optB88-vdW predicts that Ba2 O9 Sr1 Ti3 in P4mm, no. 99 ((100) plane strained biaxially by -1.5%) has a computed band-gap energy of 1.86 eV.
HSE03 predicts that rutile HfO2 in P42/mnm has a computed band-gap energy of 5.28 eV. Experimentally, HfO2 (phase not stated) has a band gap of 5.8 eV (approximate value).
PBE0 predicts that NaBaCeSbO6 in F-43m has a computed band-gap energy of 4.77 eV.
HSE06@PBE gives O8 Si1 Sn1 Zn4 in I-4, no. 82 a computed band-gap energy of 3.60 eV.
r2SCAN predicts that Ba1 Ca1 O6 Ru2 in Imm2, no. 44 (in the BaSrRu2O6 lattice) has a computed band-gap energy of 0.00 eV.
GW (G0W0@PBE) predicts that ordered Zr0.5Ti0.5O2 in I-4m2, no. 119 ((001) plane strained biaxially by +1.5%) has a computed band-gap energy of 3.58 eV. Measurements on unstrained Zr0.5Ti0.5O2 (alloy, Pbcn) find a band gap of 3.65 eV (diffuse reflectance at room temperature).
PBEsol predicts that Cr1 Cu1 O2 in R-3m, no. 166 (remark: not the ground state) has a computed band-gap energy of 0.93 eV. When it is measured, the band gap is 3.2 eV.
HSE06@PBE gives Ca1 F2 in P42/mnm, no. 136 a computed band-gap energy of 8.92 eV. In the lab, Ca1 F2 (fluorite, Fm-3m) shows a band gap of 12.0 eV.
PBEsol predicts that ordered Ta0.5Nb0.5Co2 in P-6m2, no. 187 (biaxially strained by +2% in the (0001) plane, cell otherwise fixed) has a computed band-gap energy of 0.00 eV.
HSE06 predicts that C2 O6 Ti1 in C2, no. 5 has a computed band-gap energy of 4.98 eV.
vdW-DF gives Ni1 Ru2 in P4/nmm, no. 129 (biaxially strained by +2% in the (100) plane, cell otherwise fixed) a computed band-gap energy of 0.00 eV.
revPBE predicts that V3Al2N in P4132 (on the lattice of V3Ga2N) has a computed band-gap energy of 0.00 eV.
B3LYP gives Al2 N1 P1 in P3m1, no. 156 (in the Ga2NP lattice) a computed band-gap energy of 0.86 eV.
PBEsol predicts that orthorhombic FeS2 (-0.8% axial strain in the [001] direction) has a computed band-gap energy of 0.77 eV.
r2SCAN predicts that In1 Mn2 O6 Sc1 in P-3m1, no. 164 (moments aligned ferromagnetically) has a computed band-gap energy of 0.00 eV.
rev-vdW-DF2 gives Ag1 Zr1 in Pm-3m, no. 221 a computed band-gap energy of 0.00 eV.
WC predicts that IrCo3GeSi3 in R3 (at 10 GPa) has a computed band-gap energy of 0.00 eV.
r2SCAN gives ordered Si0.875Ge0.125 in P-43m, no. 215 ((001) plane strained biaxially by +2.4%) a computed band-gap energy of 0.36 eV.
HSE06 predicts that Al1 Br4 Cu1 in Cmmm, no. 65 has a computed band-gap energy of 1.80 eV. As measured, Al1 Br4 Cu1 (P-42c) has an optical gap of 4.39 eV (powder, diffuse reflectance onset).
GW (G0W0@PBE) gives CsCl-type CsBr in Pm-3m, no. 221 (at 3 GPa) a computed band-gap energy of 6.78 eV. When CsBr (CsCl type, Pm-3m) at ambient pressure is measured, the band gap is 7.3 eV (mostly low-temperature values).
PBE gives Au1 Ni1 Pd1 Sn1 in P3m1, no. 156 a computed band-gap energy of 0.00 eV.
HSEsol gives Ba3 O6 Sc2 in I4/mmm, no. 139 a computed band-gap energy of 3.38 eV.
PBEsol predicts that high quartz (SiO2) has a computed band-gap energy of 5.46 eV. In experiments on SiO2 (phase not stated), the band gap is 9.0 eV (300 K).
GW (G0W0@PBE) gives ordered Sn0.5Si0.5O2 in Cmmm, no. 65 ((001) plane strained biaxially by +1.6%) a computed band-gap energy of 3.89 eV.
HSE06@PBE predicts that InAlO3 in P63/mmc (+2% biaxial strain in the (10-10) plane) has a computed band-gap energy of 3.58 eV.
r2SCAN+rVV10 predicts that Ge1 Hg1 N1 P1 in P-6m2, no. 187 (in the HgSiNP lattice) has a computed band-gap energy of 0.00 eV.
revPBE+D3(BJ) gives Bi3 Ca5 in P63/mcm, no. 193 (in the Ba5Bi3 lattice) a computed band-gap energy of 0.00 eV.
LAK gives ordered Hf0.5Ti0.5Ge in Pmma, no. 51 ((001) plane strained biaxially by +0.75%) a computed band-gap energy of 0.00 eV.
PBE gives Bi1 Ga1 O3 in C2/m, no. 12 a computed band-gap energy of 1.68 eV.
PBEsol predicts that C1 Hf4 N3 in Cmmm, no. 65 (+3% axial strain in the [100] direction) has a computed band-gap energy of 0.00 eV.
PBE0@PBE predicts that SnGeN2 in Ima2 (+1% biaxial strain in the (001) plane) (remark: doubtful: the step to a band edge, which was taken from another method's bands, may not hold here) has a computed band-gap energy of 2.15 eV.
rev-vdW-DF2 gives Pt3 S1 Se7 Sn1 in P3m1, no. 156 a computed band-gap energy of 0.00 eV.